Formula	Space group	System	Method	Formation energy [eV/atom]	measured
Fr4SnTe4	I-42m	-	r2SCAN+rVV10	-0.99	-
intermetallic La$_2$Fe$_3$Sn$_5$	#51	-	r2SCAN	-0.40	-
manganese iron oxide MnFeO$_3$	#9	-	r2SCANh	-1.93	-
indium tin silicide In$_2$Sn$_3$Si$_2$	#63	-	r2SCAN	0.12	-
magnesium niobium oxide MgNb$_2$O$_6$	#136	spin-unpolarized	r2SCAN	-2.96	MgNb2O6 (Pbcn): formation enthalpy = -2576 kJ/mol (powder, DSC heat of reaction of MgO with Nb2O5)
MnBe3AlB	R3m	-	r2SCAN	-0.13	-
Zr2TiO6	C2/c	-	r2SCAN	-3.58	-
Li$_3$BP$_2$O$_8$	#2	-	r2SCAN	-2.53	-